orthorhombic NbW2RuC4 in No. 35 / DFT (r2SCAN) / EPC constant λ: 0.257 / 300 K electron mean free path: 8.576 nm
trigonal MgCd3Hg2S6 in No. 156, +1.6% uniaxial strain along [11-20] / DFT (PBEsol) / lowest zone-centre optic mode frequency (negative when imaginary): 21.50 1/cm
orthorhombic CdIn2GeSb2As2 in No. 42 / SG4 / mean atomic volume: 29.5 Å^3/atom
orthorhombic SiSe2 in No. 72, at 1 GPa / SG4 / calculated band-gap energy: 1.50 eV [observed: SiSe2 (phase not stated) at ambient pressure: band gap = 2.4 eV]
monoclinic MgHg2Se2Te in No. 8 / hybrid DFT (HSE06) / calculated band-gap energy: 0.80 eV
Sc4HfTiCo6 in I4/mmm / r2SCAN+rVV10 (remark: doubtful) / magnetization M: 0.21 Bohr magnetons per atom
trigonal Pb2ZnSSe2 in No. 156 / PET-MAD-S 1.6 (machine-learned potential) / E_f: -0.59 eV/atom
cubic ScZrRu2 in No. 225 / DFT (r2SCAN) (remark: without LO-TO splitting) / top zone-centre optical mode: 262 1/cm
trigonal Lu2O2S in No. 164 / PET-OMat-S+D3(BJ) (machine-learned potential) / mean atomic volume: 15.0 Å^3/atom
cubic MnS2 in No. 205 / MACE-MPA-0 (machine-learned potential) (remark: without LO-TO splitting) / top zone-centre optical mode: 357 1/cm [observed: MnS2 (pyrite, Pa-3): highest zone-centre phonon = 480 cm⁻¹ (powder, Raman scattering in diamond anvil cell)]
monoclinic SnH4 in No. 15 / HSE06+D3 / cell parameter a: 9.117 Å / cell length c: 9.006 Å / mass per unit volume: 2.459 g/cm^3 / avg. NN distance r_NN: 1.704 Å / lattice parameter β (conventional cell): 119.6 degrees / shortest bond length from H to its first coordination sphere: 1.704 Å [observed: a = 8.874, b = 4.547, c = 8.757 Å (5 K, neutron powder diffraction, on the paper's own axes)]
CuAu-I ordered In0.5Ga0.5As in No. 115, +1% uniaxial strain along [001] / DFT (r2SCAN) / average κ_L at 300 K: 21.35 W m-1 K-1 / in-plane (⊥ c) lattice thermal conductivity at 300 K: 21.89 W m-1 K-1 / lattice thermal conductivity in the c direction at 300 K: 20.28 W m-1 K-1 / average lattice thermal conductivity of the isotopically pure crystal at 300 K: 21.47 W m-1 K-1 [observed: unstrained In0.5Ga0.5As (alloy, F-43m): thermal conductivity = 5 W/(m K) (polycrystal, lattice part, minimum of the alloy series)]
monoclinic LiAgAl2Te2Se2 in No. 5 / DFT (LDA) (remark: doubtful: it includes the strain energy of another functional's geometry) / mixing enthalpy with respect to I-42m LiAgAl2Se4 and I-42m LiAgAl2Te4: 5.024 meV per atom
LiFeCl6 in P-1 / DFT (r2SCAN) / E_f: -0.92 eV/atom
tetragonal MgSc2ZrO in No. 123 / WC / density of states within about 0.2 eV of the Fermi energy: 0.623 states/eV per atom
TiZr2Al in I4/mmm, on the lattice of ScZr2Al / DFT (PBEsol) / density of states within about 0.2 eV of the Fermi energy: 1.040 states/eV per atom / average electron speed at the Fermi level: 2.730 10⁵ m/s / direction-averaged Drude plasma frequency: 3.682 eV / unscreened plasma energy in the basal plane: 4.119 eV / ħω_p,c: 2.595 eV / ρ_0λ averaged over transport directions: 12.69 10⁻¹⁶ Ω m²
monoclinic BaSr2CaSeS3 in No. 6 / AM05 / directionally averaged hole effective mass (harmonic mean): 0.503 m_e / mixing enthalpy with respect to P2/m BaSr2CaSe4 and P2/m BaSr2CaS4: 10.93 meV per atom
tetragonal AgAlSiSe4 in No. 82 / TASK / electron effective mass m*: 0.29 m_e
rhombohedral Pb3SnS4 in No. 166, +2.4% biaxial strain in the (0001) plane, other dimensions held / DFT (r2SCAN) / lowest zone-centre optic mode frequency (negative when imaginary): -81.67 1/cm
tetragonal ZnInGaSe4 in No. 82 / BEEF-vdW (remark: without LO-TO splitting) / top zone-centre optical mode: 242 1/cm
CaCN2 in P63/mmc / DFT (r2SCAN) / calculated band-gap energy: 3.97 eV
Cd6S5Se in C2/m / DFT (LDA) / mean atomic volume: 19.9 Å^3/atom
H4NF in P-43m / SevenNet-0 (machine-learned potential) / mean atomic volume: 6.1 Å^3/atom [observed: H4NF (P63mc): volume = 10.17 Å³/atom (diffraction)]
trigonal KLiZrF6 in No. 149 / hybrid DFT (HSE06) (remark: without LO-TO splitting) / top zone-centre optical mode: 582 1/cm
tetragonal CuTl3Sb2Te2 in No. 115 / hybrid DFT (HSE06) / mean atomic volume: 34.3 Å^3/atom
Rb4RuO4 in C2/m / SCAN+rVV10 / calculated band-gap energy: 0.66 eV
BaSrAuAs in F-43m / TM / E_f: -0.91 eV/atom
orthorhombic CdPbSnS3 in No. 31 / DFT (PBEsol) / compression modulus: 46 GPa
cubic Li2TlAs in No. 225 / DFT (PBEsol) / mean atomic volume: 18.3 Å^3/atom
Cu2MnSiSe4 in I-42m / SevenNet-0 (machine-learned potential) / lowest zone-centre optic mode frequency (negative when imaginary): 50.19 1/cm
alpha-BiB3O6 in C2 / DFT (PBEsol) / E_f: -2.23 eV/atom
gamma-MoC, -1% biaxial strain in the (0001) plane / DFT (PBEsol) / mean atomic volume: 10.0 Å^3/atom